{"compound": "MoS2", "system": "In substituting for Mo in a sheet, 1 in 12", "method": "GGA-PBEsol", "cell parameter a [Å]": 3.186, "out-of-plane distance between the outermost atoms [Å]": 3.173, "avg. dopant–NN distance (6 neighbors) [Å]": 2.585, "per-atom area change ΔA/A_0 [%]": 2.959}
{"compound": "IrCoNiSi6", "space_group": "P3m1", "method": "GGA-PBEsol", "cell parameter a [Å]": 3.852, "cell length c [Å]": 9.489, "ρ [g/cm³]": 6.514, "mean NN distance [Å]": 2.315, "smallest interatomic separation [Å]": 2.257}
{"compound": "Si₄GeC₃", "space_group": "Cmm2", "system": "Bi replacing Ge (Bi_Ge), under -3% of biaxial strain in the (110) plane (on the ordered crystal's own axes), 1 in 4", "method": "GGA-PBE", "cell parameter a [Å]": 6.442, "b [Å]": 6.843, "cell length c [Å]": 4.555, "avg. dopant–NN distance (4 neighbors) [Å]": 2.398, "volume change per atom [%]": 1.350}
{"compound": "Li₂GaAlO₄", "space_group": "C222₁", "system": "Cd replacing Li (Cd_Li) (site 1 of 2), 1 in 8", "method": "GGA-PBEsol", "cell parameter a [Å]": 7.547, "b [Å]": 7.469, "cell length c [Å]": 6.434, "avg. dopant–NN distance (4 neighbors) [Å]": 2.246, "volume change per atom [%]": 4.704}
{"compound": "γ′-Cu₃Al", "method": "r2SCAN meta-GGA", "cell parameter a [Å]": 4.191, "b [Å]": 5.133, "cell length c [Å]": 4.484}
{"compound": "Cd₃Se₂Te", "space_group": "Cmc2₁", "method": "r2SCAN meta-GGA", "cell parameter a [Å]": 13.31, "b [Å]": 7.675, "cell length c [Å]": 7.248}
{"compound": "InGaAlN₃", "space_group": "Cm", "method": "GGA-PBE", "cell parameter a [Å]": 17.14, "b [Å]": 3.291, "cell length c [Å]": 5.747}
{"compound": "3C-GeC", "system": "P replacing C (P_C), 25% P", "method": "r2SCAN meta-GGA", "cell parameter a [Å]": 4.806, "avg. dopant–NN distance (4 neighbors) [Å]": 2.317, "volume change per atom [%]": 16.21}
{"compound": "hexagonal ReB₂", "system": "W replacing Re (W_Re), 1 in 8", "method": "GGA-PBE", "cell parameter a [Å]": 2.912, "cell length c [Å]": 7.528, "avg. dopant–NN distance (8 neighbors) [Å]": 2.273, "volume change per atom [%]": 0.540}
{"compound": "MoN", "space_group": "P63/mmc", "measured": "MoN (hexagonal): density = 9.18 g/cm³ (theoretical density)", "method": "GGA-PBEsol", "cell parameter a [Å]": 2.829, "cell length c [Å]": 11.29, "ρ [g/cm³]": 9.328, "mean NN distance [Å]": 2.144, "smallest interatomic separation [Å]": 2.129}
{"compound": "In2Ga2Se3Te", "space_group": "P3m1", "method": "PBE+D3(BJ)", "cell parameter a [Å]": 3.961, "cell length c [Å]": 16.57}
{"compound": "CrFe₂Al", "space_group": "Fm3̄m", "measured": "a = 5.791 Å (295 K, powder X-ray diffraction)", "method": "GGA-PBEsol", "cell parameter a [Å]": 5.597, "ρ [g/cm³]": 7.224, "mean NN distance [Å]": 2.424, "smallest interatomic separation [Å]": 2.424}
{"compound": "RbBr", "space_group": "Immm", "system": "under +3% of biaxial strain in the (110) plane", "method": "GGA-PBE", "cell parameter a [Å]": 4.851, "b [Å]": 5.112, "cell length c [Å]": 7.229}
{"compound": "LaNiBN", "space_group": "P4/nmm", "measured": "a = 3.73 Å", "method": "GGA-PBE", "cell parameter a [Å]": 3.745, "cell length c [Å]": 7.472, "ρ [g/cm³]": 7.048, "mean NN distance [Å]": 1.897, "smallest interatomic separation [Å]": 1.449}
{"compound": "SnSi3Ge4", "space_group": "P3m1", "method": "GGA-PBEsol", "cell parameter a [Å]": 4.020, "cell length c [Å]": 13.22}
{"compound": "Cd₅S₄Se", "space_group": "Imm2", "method": "GGA-PBEsol", "cell parameter a [Å]": 4.160, "b [Å]": 20.81, "cell length c [Å]": 5.879, "ρ [g/cm³]": 5.019, "mean NN distance [Å]": 2.534, "smallest interatomic separation [Å]": 2.523}
{"compound": "A15 V₃Co", "measured": "a = 4.675 Å (cubic)", "method": "GGA-PBEsol", "cell parameter a [Å]": 4.586}
{"compound": "MnFeNi6", "space_group": "P4/mmm", "system": "Li substituting for Ni (next to 4 Mn and 8 Ni), under -2% of biaxial strain in the (001) plane, 16.7% Li", "method": "GGA-PBEsol", "cell parameter a [Å]": 3.429, "cell length c [Å]": 7.170, "avg. dopant–NN distance (12 neighbors) [Å]": 2.481, "volume change per atom [%]": 0.157}
{"compound": "RbCd₄As₃", "space_group": "C2/m", "method": "GGA-PBE", "cell parameter a [Å]": 7.898, "b [Å]": 4.565, "cell length c [Å]": 12.80, "ρ [g/cm³]": 5.586, "mean NN distance [Å]": 2.827, "average distance from As to its 4 nearest neighbors [Å]": 2.758}
{"compound": "Cd₅Zn₃S₄Se₄", "space_group": "Cm", "system": "Ga replacing Cd (Ga_Cd) (site 1 of 5), 10% Ga", "method": "r2SCAN meta-GGA", "cell parameter a [Å]": 27.07, "b [Å]": 4.107, "cell length c [Å]": 7.136, "avg. dopant–NN distance (4 neighbors) [Å]": 2.395, "volume change per atom [%]": -0.331}
{"compound": "LiGaSSe", "space_group": "Pmn2₁", "system": "As replacing Se (As_Se), 12.5% As", "method": "GGA-PBEsol", "cell parameter a [Å]": 3.802, "b [Å]": 8.339, "cell length c [Å]": 5.473, "avg. dopant–NN distance (4 neighbors) [Å]": 2.477, "volume change per atom [%]": -0.065}
{"compound": "Se", "space_group": "P3₁21", "system": "S at a substitutional site (S_Se), 1 in 27", "method": "PBE+D3(BJ)", "cell parameter a [Å]": 4.080, "cell length c [Å]": 5.104, "avg. dopant–NN distance (2 neighbors) [Å]": 2.282, "volume change per atom [%]": -0.181}
{"compound": "KAlSiO4", "space_group": "P31c", "system": "Ba substituting for K, 25% Ba", "method": "r2SCAN meta-GGA", "cell parameter a [Å]": 5.167, "cell length c [Å]": 8.705, "avg. dopant–NN distance (9 neighbors) [Å]": 2.951, "volume change per atom [%]": -0.203}
{"compound": "VSiGe", "space_group": "F222", "method": "GGA-PBEsol", "cell parameter a [Å]": 4.631, "b [Å]": 8.154, "cell length c [Å]": 8.485, "ρ [g/cm³]": 6.287, "mean NN distance [Å]": 2.503, "average distance from V to its 10 nearest neighbors [Å]": 2.625}
{"compound": "cassiterite (SnO₂)", "measured": "a = 4.74 Å", "method": "GGA-PBE", "cell parameter a [Å]": 4.828, "cell length c [Å]": 3.238}
{"compound": "Rb₂PdTe₂", "space_group": "Immm", "method": "DFT-LDA", "cell parameter a [Å]": 3.981, "b [Å]": 7.854, "cell length c [Å]": 10.45, "ρ [g/cm³]": 5.413, "mean NN distance [Å]": 3.005, "smallest interatomic separation [Å]": 2.623}
{"compound": "ThIrCd", "space_group": "P-62m", "method": "r2SCAN meta-GGA", "cell parameter a [Å]": 7.569, "cell length c [Å]": 4.056, "ρ [g/cm³]": 13.29, "mean NN distance [Å]": 2.890, "average distance from Th to its 11 nearest neighbors [Å]": 3.223}
{"compound": "VTaC2", "space_group": "R-3m", "method": "GGA-PBE", "cell parameter a [Å]": 3.078, "cell length c [Å]": 14.89}
{"compound": "CdZn₅S₃Te₃", "space_group": "P3m1", "method": "DFT-LDA", "cell parameter a [Å]": 4.033, "cell length c [Å]": 20.09}
{"compound": "VSnS2Se2", "space_group": "Pm", "method": "PBE+D3(BJ)", "cell parameter a [Å]": 5.700, "b [Å]": 3.463, "cell length c [Å]": 6.482, "ρ [g/cm³]": 5.085, "mean NN distance [Å]": 2.448, "β (conventional cell) [deg]": 91.83}
{"compound": "Cd₂SeTe", "space_group": "R3m", "system": "P replacing Se (P_Se), 1 in 7", "method": "r2SCAN meta-GGA", "cell parameter a [Å]": 4.458, "cell length c [Å]": 22.06, "avg. dopant–NN distance (4 neighbors) [Å]": 2.508, "volume change per atom [%]": -1.138}
{"compound": "YVS6", "space_group": "Pm", "method": "rev-vdW-DF2", "cell parameter a [Å]": 5.083, "b [Å]": 3.420, "cell length c [Å]": 9.216, "ρ [g/cm³]": 3.466, "mean NN distance [Å]": 2.294, "β (conventional cell) [deg]": 96.52}